DFT results

compound; symmetry; method; volume per atom [Å³/atom]; expt.
chalcopyrite AgInSe2; I-42d; LAK; 29.8; volume 27.00 Å³/atom (diffraction)
CeCu₂Si₂; I4/mmm; PBEsol+D3(BJ); 15.3; volume 16.59 Å³/atom (198 K, diffraction)
ScTiSnN; P3̄m1; PET-MAD-S 1.6 (machine-learned potential); 15.5; -
Co₃AuSn₆; R3̄m; r²SCAN+rVV10; 19.1; -